First-principles data

SbTe4 in P4/mcc; PET-OMAD-S (machine-learned potential); volume 31 A^3/atom
FeSbS4 in P-6m2; PBE+D3(BJ); volume 19 A^3/atom
WS3 in P4/nmm, P = 0.5 GPa; GFN1-xTB (tight binding) (remark: doubtful: it relaxed to a cell whose proportions differ from the given one's by over 8%); volume 27 A^3/atom
rhombohedral AlLaO3, P = 12 GPa; MACE-MPA-0 (machine-learned potential); volume 11 A^3/atom [measured: AlLaO3 (R-3c) at ambient pressure: volume 10.85 Å³/atom (diffraction)]
SnCdCaH2 in P3m1; MACE-MPA-0 (machine-learned potential); volume 18 A^3/atom
NaAsF6 in R-3; CHGNet 0.3.0 (machine-learned potential); volume 15 A^3/atom
GaCuSeTe in I2_12_12_1, +3% equibiaxial strain in (001); LDA; volume 24 A^3/atom
Al3Cu in R-3m, +1% equibiaxial strain in (11-20); EAM (force field); volume 15 A^3/atom